Simulation summary

| Crystal | Symmetry | experimental value | Theory | Result |
|---|---|---|---|---|
| fergusonite LuNbO4 | - | - | HSE06 | computed band gap 5.29 eV |
| InBr | Cmcm, orthorhombic | volume = 32.67 Å³/atom (diffraction) | HSEsol | volume 31.0 Å³/atom |
| K2MnOF4 | P4/mmm, tetragonal | - | r²SCANh | largest atomic moment 2.35 μB; magnetisation 0.00 T; lead of parallel spins over the best other order -115 meV per magnetic atom |
| Li2MnVF6 | R3, rhombohedral | - | r²SCAN+U | largest atomic moment 4.26 μB; magnetisation 0.00 T; lead of parallel spins over the best other order -47 meV per magnetic atom |
| Ni4Mn5F18 | P321 | - | r²SCAN+U | computed band gap 3.71 eV |
| Ba2PdO3 | Immm, orthorhombic | - | r²SCAN | computed band gap 0.29 eV |
| Ra2BaTeO6 | Pc, monoclinic | - | r²SCAN | net moment 0.00 μB/atom |
| Li3Co2RuO6 | C2/m, monoclinic | - | r²SCAN+U | density 5.03 g/cm³; energy above competing phases 4 meV/atom |
| Fr2GeRnF6 | I4/mmm, tetragonal | - | r²SCAN+rVV10 | volume 22.9 Å³/atom |
| Mn4Bi3As | P-6m2, hexagonal | - | r²SCAN | density 8.44 g/cm³; energy above competing phases 60 meV/atom; cohesive energy 2.93 eV/atom; states at Fermi level 0.33 per eV per atom |
| HgSiTe3 | C2/m, monoclinic | - | HSE06 | computed least direct gap 0.96 eV |
| KNa2BN2 | I4/mmm, tetragonal | - | r²SCAN | net moment 0.00 μB/atom |
| Li4NCl | R-3m, rhombohedral | - | r²SCAN | volume 12.5 Å³/atom |
| Ti2Ta5B4N5 | P-6m2, hexagonal | - | r²SCAN | volume 9.8 Å³/atom |
| NaAg2RhF6 | Fm-3m, cubic | - | HSE06 | computed band gap 2.75 eV |
| Pd7Ag2Hg3Te4 | P2/m | - | r²SCAN+rVV10 | volume 19.3 Å³/atom |
| U5IrBi3 | P6_3/mcm, hexagonal | - | GGA-PBE | energy of formation -0.02 eV/atom |
| CuCoF6 | C2/m, monoclinic | - | r²SCAN+U | energy of formation -1.89 eV/atom |
| Lu2Hf2O7 | C2/m, monoclinic | - | r²SCAN | volume 12.3 Å³/atom |
| ZnP2O6 | C2/c, monoclinic | - | GGA-PBE | net moment 0.00 μB/atom |
| Fe3TaO6 | P1, triclinic | - | r²SCAN+U | volume 10.9 Å³/atom |
| Si4B2O11 | C2 | - | r²SCAN+rVV10 | computed band gap 5.88 eV |
| RbSc2SbS5 | Fmmm | - | r²SCAN | net moment 0.00 μB/atom |
| MnCo4P | R3m, rhombohedral | - | r²SCAN | net moment 1.68 μB/atom |